DFT results

formula; symmetry; system; theory; result; experiment
CsLi₂(OH)₃; #11; -; r2SCAN, of the electrons alone; "optical refractive index 1.598; Δn 0.009"; -
BaC₄O₄; #12; -; r2SCAN; volume 14.5 Å³ per atom; BaC4O4 (I4/mcm): volume = 13.94 Å³/atom (diffraction)
InTeI; #14; -; r2SCAN; high-frequency dielectric constant 6.27; -
TeI; #166; -; optB86b-vdW; "mass per unit volume 5.82 g cm⁻³; decomposition energy ΔEd (compound minus competing phases) -2 meV/atom"; TeI (β, C2/m): density = 5.56 g/cm³ (single crystal)
ThAuGe; #156; -; PBEsol; "logarithmic average phonon frequency ω_log 7.8 meV; London magnetic penetration depth of the defect-free crystal 78 nm; intrinsic coherence length ξ0 94 nm; superconducting gap anisotropy on the Fermi surface 56 %; λ × mean-squared phonon energy 71 meV²"; -
Rb2LiPO4; F-43m; -; r2SCAN; "mass per unit volume 3.73 g cm⁻³; decomposition energy ΔEd (compound minus competing phases) 42 meV/atom; cohesive energy of the solid 4.64 eV atom⁻¹"; -
SrIn₃Sn; #107; -; PBEsol; volume 29.5 Å³ per atom; -
Mn₃AgAu; #129; -; r2SCAN; "spin polarization of the current (negative for minority spin) 0.0 %; minimum plasma frequency over all directions 1.54 eV; ħω_p (largest principal component) 5.03 eV; ρλ figure of merit 17.4 10⁻¹⁶ Ω m²; ρλ along the best axis 12.2 10⁻¹⁶ Ω m²; resistivity–mean free path product along the least favorable axis 130.8 10⁻¹⁶ Ω m²"; -
LuAgSe₂; #109; -; HSE06; calculated band gap Eg 1.43 eV; -
Pb3Ti2O7; Imm2; -; r2SCAN; heat of formation -2.29 eV atom⁻¹; -
RbTaO3; P4mm; -; r2SCAN; volume 16.2 Å³ per atom; RbTaO3 (C2/m): volume = 16.53 Å³/atom (diffraction)
LiRhAl₂; #225; wavelength: 633, thickness: 10; PBEsol; "mean absorption cross section per unit volume of a small sphere in water at wavelengths from 400 to 700 nm 29.8 μm² per μm³; mean absorption cross section per unit volume of a small sphere in water at wavelengths from 700 to 1350 nm 2.9 μm² per μm³; imaginary part of the interband dielectric function averaged over 800–2500 nm 16.7"; -
AuCN; P6mm; -; r2SCAN+D4; net magnetization 0.00 μ_B/atom; -
Ba₂Ni; #205; -; r2SCAN; net magnetization 0.00 μ_B/atom; -
In2TeSe2; Cm; -; PBE, averaged at 300 K; avg. mh* 1.55 m0; -
K2(HTeO3)2·H2O; P21; -; r2SCAN+rVV10; volume 14.0 Å³ per atom; -
K₂Tl₂V₂O₇; #164; -; r2SCAN; "electron DOS mass 4.86 m0; effective electron mass mn* in the direction of lowest mass 1.09 m0; energy separation to the next conduction band at the CBM 0.00 eV; density of states effective mass of holes mdh 0.60 m0; effective hole mass mh* along the direction of smallest mass 0.46 m0; largest principal effective mass of holes 1.18 m0"; -
HfZrGe; I4/mmm; -; r2SCAN; net magnetization 0.00 μ_B/atom; -
CaLaH₅; #166; -; r2SCAN; volume 12.2 Å³ per atom; -
SbSiTe3; R-3; -; r2SCAN+D4; heat of formation -0.14 eV atom⁻¹; -
K₄CuCl₃; #221; -; r2SCAN+rVV10; "electron DOS mass 1.99 m0; effective electron mass mn* in the direction of lowest mass 0.75 m0; m*e along the heaviest axis 0.75 m0; energy separation to the next conduction band at the CBM 1.01 eV; density of states effective mass of holes mdh 3.16 m0; effective hole mass mh* along the direction of smallest mass 3.06 m0"; -
GeB2O3(OH)2; Cm; -; G0W0@r2SCAN (with r2SCAN's spin-orbit coupling added); "calculated min. direct gap (G0W0, incl. SOC) 7.41 eV; calculated G₀W₀+SOC gap difference Eg(direct) − Eg(fundamental) 0.10 eV"; -
LiMg₂Ir; #225; -; r2SCAN; net magnetization 0.00 μ_B/atom; -
ZrSiI; P4/nmm; -; r2SCAN+rVV10; "solar absorptance of a flat surface 60 %; localised surface plasmon Q factor (−ε1/ε2) for 633 nm light 0.00; optical reflectivity at a wavelength of 633 nm 39 %; daylight transmittance at a film thickness of 10 nm 44 %; polarization contrast in reflectance at 633 nm 11 points"; -
CaZrSe2; R-3m; -; r2SCAN; net magnetization 0.00 μ_B/atom; -
MoTcCoP4; Cm; -; r2SCAN; "mass per unit volume 6.45 g cm⁻³; cohesive energy of the solid 4.81 eV atom⁻¹; electronic DOS g(EF) 0.395 per eV per atom"; -
CaFeN; #131; -; r2SCAN; heat of formation -0.71 eV atom⁻¹; -
CsLiTeO3; R3m; -; r2SCANh; "calculated direct gap Eg^dir 3.87 eV; mass per unit volume 4.34 g cm⁻³"; -
OsO2F; P4/mmm; -; r2SCAN+rVV10; heat of formation -1.25 eV atom⁻¹; -
C15 CaPd₂; -; -; PBEsol; "phonon-limited electrical resistivity at 300 K in the lowest-resistivity direction 18.09 μΩ-cm; electrical resistivity anisotropy ratio (max/min) 1.00; electron-phonon resistivity at 77 K in the Ziman approximation 3.53 μΩ-cm; phonon-limited (1/ρ)(dρ/dT) at T = 300 K 0.35 % per K; electron momentum relaxation time at 300 K (Drude model) 16.4 fs; ħω_p (PBEsol) 4.07 eV"; -
gamma-Si₃N₄; -; -; HSE06; heat of formation -1.05 eV atom⁻¹; formation enthalpy = -776 kJ/mol (powder, oxide melt drop solution calorimetry)
Heusler ScNi₂Al; -; -; r2SCAN; "energy width of the hyperbolic regime 0.00 eV; CIELAB chroma 1; L* value 71; red–green coordinate a* -1; b* component in CIE L*a*b* color space 0.00; minimum ħω_p over polarizations 5.41 eV"; -